formula	space group	functional	remark	result	experiment
Li<sub>4</sub>CuNCl<sub>2</sub>	Immm	r2SCAN meta-GGA	doubtful	m<sub>e</sub>* 0.46 mₑ	-
intermetallic ZrZn<sub>2</sub>Ga	I4/mmm	DFT (PBEsol)	-	density of states within about 0.2 eV of the Fermi energy 0.546 states/eV per atom; average v<sub>F</sub> 5.853 10⁵ m/s; Hill shear modulus 40.07 GPa; VRH-averaged elastic modulus E 106.4 GPa; C<sub>11</sub> 171.2 GPa; C<sub>12</sub> 90.14 GPa	-
RbLiMg<sub>3</sub>O<sub>4</sub> (rubidium lithium magnesium oxide)	Cm	r2SCAN meta-GGA	-	m<sub>e</sub>* 0.39 mₑ	-
CsLiI2	Immm	r2SCAN meta-GGA	-	m<sub>e</sub>* 0.37 mₑ	-
PbGe9	R3m	r2SCAN meta-GGA	-	lowest zone-centre optic mode frequency (negative when imaginary) 31.56 cm^-1	-
Hf<sub>4</sub>In<sub>2</sub>CO	P-3m1	PET-OMat-S (machine-learned potential)	-	C<sub>44</sub> 63.71 GPa; ν<sub>VRH</sub> 0.285; speed of sound (longitudinal, polycrystalline) 4.204 km/s; polycrystalline shear wave velocity 2.305 km/s; Debye characteristic temperature from elastic data 294.6 K	-
akimotoite (magnesium metasilicate)	-	r2SCAN meta-GGA	-	volume per atom 8.8 Å³/atom	volume = 8.75 Å³/atom (diffraction)
MoWGe2Si2	Cmmm	WC	-	heat of formation -0.28 eV per atom	-
TiSnPtS6	P3m1	rVV10	-	volume per atom 21.0 Å³/atom	-
Mg<sub>2</sub>Zr<sub>3</sub>TiO<sub>10</sub> (magnesium zirconium titanium oxide)	Cm	r2SCAN meta-GGA	-	heat of formation -3.43 eV per atom	-
intermetallic TaNi<sub>3</sub>Al<sub>2</sub>	P4/mmm	SevenNet-0 (machine-learned potential)	-	heat of formation -0.51 eV per atom	-
TiAl<sub>2</sub>Si (titanium aluminum silicide)	Cmcm	rev-vdW-DF2	-	heat of formation -0.28 eV per atom	-